Simulation summary

compound & symmetry & theory & result & observed \\
\hline
monoclinic lanthanum titanium niobium oxide LaTiNbO₆ & #8 & r²SCAN & formation energy per atom -3.37 eV per atom & - \\
orthorhombic MgAgAl intermetallic & #62 & r²SCAN & crystal density 4.82 g/cm3; energy relative to competing phases 22 meV per atom; E_coh per atom 2.85 eV per atom; density of states at the Fermi level 0.29 per eV per atom & - \\
TlFe3Te3 & P21/m & r²SCAN+rVV10 & formation energy per atom -0.12 eV per atom & - \\
Ba2CuAsF2 & R3m & HSE06 & computed direct band gap 1.15 eV & - \\
tetragonal yttrium palladium arsenide YPd₇As₂ & #139 & r²SCAN & shear modulus of elasticity 39 GPa; elastic modulus (E) 107 GPa & - \\
trigonal Li₉Al₄Sn₅ intermetallic & #164 & r²SCAN & hyperbolic bandwidth 0.00 eV; C*ab 7; CIELAB lightness 81; CIE a* -3; CIE b* -6; minimum plasma energy over polarizations 3.36 eV & - \\
tetragonal magnesium tin sulfide Mg₂SnS₄ & #82 & r²SCAN & net magnetization 0.00 Bohr magnetons per atom & - \\
orthorhombic CaB₃C₄N & #38 & HSE06 & formation energy per atom -0.46 eV per atom & - \\
tetragonal Ti₃Cu intermetallic & #123 & r²SCAN & average volume per atom 15.7 Å³/atom & volume = 15.53 Å³/atom (diffraction) \\
trigonal HfBF & #164 & r²SCAN+rVV10 & α_sol (flat surface) 49 %; plasmonic quality factor −ε1/ε2 at 633 nm 0.00; reflectance at 633 nm 53 %; variation of reflectance R with polarisation at 633 nm 31 points & - \\
KLiSiF6 & P312 & HSE06 & computed direct band gap 9.80 eV & - \\
cubic antiperovskite Mg₃SbN & - & r²SCAN+rVV10, averaged at 300 K & avg. mh* 0.37 m₀ & - \\
monoclinic potassium titanium oxide K₆Ti₂O₇ & #14 & HSE06 & computed direct band gap 5.13 eV & - \\
orthorhombic NaLiAu intermetallic & #74 & r²SCAN & formation energy per atom -0.36 eV per atom & - \\
tetragonal LiGaAl intermetallic & #107 & r²SCAN, from the optical spectrum & free-carrier plasma energy 7.63 eV & - \\
rhombohedral CdZnGe₂O₆ & #148 & r²SCAN & effective mass of electrons 0.25 m₀ & - \\
Sr2GaTaO6 & I4/m & HSE06 & average volume per atom 12.2 Å³/atom & volume = 12.27 Å³/atom (298 K, diffraction) \\
NaHoTi2O6 & P21/m & r²SCAN & formation energy per atom -3.34 eV per atom & - \\
tetragonal Ca₆BiAsN₂ & #123 & r²SCAN+rVV10 & formation energy per atom -1.29 eV per atom & - \\
orthorhombic potassium copper aluminum telluride KCuAl₂Te₄ & #40 & r²SCAN+rVV10, averaged at 300 K & avg. mh* 0.48 m₀ & - \\
trigonal potassium barium copper phosphide KBaCu₂P₂ & #164 & r²SCAN+rVV10 & α_sol (flat surface) 60 %; plasmonic quality factor −ε1/ε2 at 633 nm 0.00; reflectance at 633 nm 38 % & - \\
tetragonal CsPb₂Cl₄F & #140 & r²SCAN+rVV10 & crystal density 5.26 g/cm3; energy relative to competing phases 89 meV per atom; E_coh per atom 3.48 eV per atom & - \\
PbInSeI & P63mc & r²SCAN & formation energy per atom -0.57 eV per atom & - \\
orthorhombic GaAl₄ intermetallic & #63 & PBEsol & average volume per atom 16.5 Å³/atom & - \\
monoclinic gallium sulfide GaS & #12 & r²SCAN+rVV10 & formation energy per atom -0.70 eV per atom & GaS (P63/mmc): formation enthalpy = -194.1 kJ/mol, or -1.006 eV/atom (298 K) \\
tetragonal Rh₂Th₃B₂N₃ & #139 & r²SCAN & hyperbolic bandwidth 0.00 eV; C*ab 4; CIELAB lightness 68; CIE a* 4; CIE b* 1; minimum plasma energy over polarizations 4.39 eV & - \\
monoclinic KSbO₂ & #15 & HSE06 & formation energy per atom -1.50 eV per atom & - \\
tetragonal copper aluminum chloride CuAlCl₄ & #82 & r²SCAN & average volume per atom 25.0 Å³/atom & CuAlCl4 (Pna21): volume = 25.06 Å³/atom (293 K, diffraction) \\
SrCu2Si & P63/mmc & r²SCAN & average volume per atom 19.5 Å³/atom & - \\
rhombohedral lithium magnesium nitride LiMgN & #166 & r²SCAN & formation energy per atom -0.74 eV per atom & - \\
hexagonal YbHgSn intermetallic & #186 & r²SCAN & net magnetization 0.00 Bohr magnetons per atom & - \\
ScAc3O6 & R3 & an independent-particle absorption spectrum (r²SCAN, shifted to HSE06's gap) & high-frequency dielectric constant ε∞ in the independent-particle approximation 4.06; spread in the absorption edge across light polarizations 0.01 eV; absorption coefficient at 589 nm 0.00 per μm; Δn at 589 nm 0.015; computed blueshift of the optical absorption onset from the electronic band gap 0.46 eV & - \\